DFT results

With DFT (r2SCAN), we obtain for the (110) face of Na1 O3 Pb1 Rb1 [C2/c] a surface energy per unit area of 0.43 J/m^2.
Calculations on LiNbO3-type MnTiO3 with r²SCAN+U yield a net magnetic moment μ of 0.00 Bohr magnetons per atom.
Calculations on the (100) surface of Fe3Sn7 [Im-3m] with DFT (r2SCAN) yield a workfunction of 4.38 eV.
With DFT (r2SCAN), we obtain for the (110) face of Fe8 Pt1 [I4/mmm] a workfunction of 4.85 eV.
With DFT (r2SCAN), we obtain for Mg3ZnS4 [P-43m] a ρ_calc of 2.53 g/cm3, an energy relative to competing phases of 35 meV per atom and a cohesive energy per atom of 3.77 eV atom⁻¹.
With DFT (r2SCAN), we obtain for Mn4 N3 [P4/mmm] a calculated energy band gap of 0.00 eV.
Calculations on Cu2 Dy3 Ga3 [Cmcm] with DFT (r2SCAN) yield a volume of 19.8 Å3/atom.
With DFT (r2SCAN), we obtain for Mg2RhCu3 [R-3m] a ρ_calc of 6.56 g/cm3, an energy relative to competing phases of 14 meV per atom, a cohesive energy per atom of 3.64 eV atom⁻¹ and a total DOS at the Fermi energy of 0.41 per eV per atom.
Calculations on F7 Li4 Sc1 [F-43m] (ion: Li, by: vacancy, directions: 1) with r²SCAN (on a learned potential's structures, which DFT didn't relax again where its forces were small, with any size correction from that potential's own relaxations) yield a migration energy for vacancy-mediated Li diffusion along the most favorable pathway of 0.64 eV.
With DFT (r2SCAN), we obtain for Ir1 Ni4 Ta1 [F-43m] a heat of formation of -0.32 eV atom⁻¹.
Calculations on Pd1 Sn4 [Ccce] with DFT (PBEsol) yield a calculated energy band gap of 0.00 eV.
With the RPA on formation and cohesion (on r²SCAN's orbitals), we obtain for Ba1 Sn3 [I4/mmm] (remark: from white Sn) an ACFDT-RPA formation energy of -0.531 eV atom⁻¹. Experiment gives Ba1 Sn3 (P63/mmc) a formation enthalpy of -194.6 kJ/mol.
With DFT (r2SCAN), we obtain for the (111) face of B1 Be1 Fe1 [Cmcm] a workfunction of 5.29 eV.
With DFT (r2SCAN), we obtain for Ga1 Mn3 V2 [Cmmm] a net magnetic moment μ of 0.70 Bohr magnetons per atom.
With DFT (r2SCAN), we obtain for O3 Ti1 V1 [R-3] a volume of 10.3 Å3/atom.
Calculations on Se1 Te3 [C2/m] with hybrid DFT (HSE06) yield a calculated energy band gap of 0.00 eV.
With DFT-LDA, we obtain for Al4 C4 Si1 [Pnma] (compare: mixture) a LDA equilibrium volume of 10.93 Å3/atom and an E_form calculated within the LDA of -0.144 eV atom⁻¹. As measured, Al4 C4 Si1 (P63mc) has a volume of 11.20 Å³/atom (298 K, diffraction).
Calculations on Gd4 Te7 [P-4m2] with hybrid DFT (HSE06) yield a calculated energy band gap of 0.00 eV.
With DFT (r2SCAN), we obtain for double perovskite Sr2CaTeO6 a ρ_calc of 5.23 g/cm3, an energy relative to competing phases of -39 meV per atom and a cohesive energy per atom of 5.12 eV atom⁻¹.
Calculations on orthorhombic perovskite GdGaO3 with DFT (r2SCAN) yield a ρ_calc of 8.11 g/cm3, an energy relative to competing phases of 24 meV per atom and a cohesive energy per atom of 5.99 eV atom⁻¹.
Calculations on YTe2 [P4/nmm] with r²SCAN+rVV10 yield a net magnetic moment μ of 0.00 Bohr magnetons per atom.
With DFT (r2SCAN), we obtain for Al17 Fe7 Ti6 [Fm-3m] a heat of formation of -0.38 eV atom⁻¹.
With DFT (r2SCAN), we obtain for the (110) face of Ir2 Li1 Si1 [Fm-3m] a workfunction of 4.20 eV.
With DFT (r2SCAN), we obtain for Na6 O6 Te1 [R-3] a shear modulus of 34 GPa and an E of 82 GPa.
Calculations on Ru1 Ta2 W1 [Fm-3m] with DFT (r2SCAN) yield a shear modulus of 130 GPa and an E of 335 GPa.
With evGW0 from r²SCAN, we obtain for O5 Te1 Zn2 [C2/c] an E_g^dir (evGW₀) of 4.16 eV.
With DFT (r2SCAN), we obtain for Mg1 Mo2 O5 [Cmcm] a heat of formation of -2.15 eV atom⁻¹.
With DFT (r2SCAN), we obtain for the (133) face of Ca2 Ge3 Zn1 [Fddd] a workfunction of 3.91 eV.
With hybrid DFT (HSE06), we obtain for Li2 Sn1 Te3 [Cc] a calculated minimum direct band gap of 1.57 eV.
Calculations on MnNiSi2 [P21] with DFT (r2SCAN) yield a volume of 11.3 Å3/atom.
With r²SCAN+U, we obtain for V4Mo2O13 [P1] a shear modulus of 49 GPa and an E of 119 GPa.
With DFT (r2SCAN), we obtain for the (171) surface of Ti2CuSi4 [Cmcm] a surface energy per unit area of 1.76 J/m^2.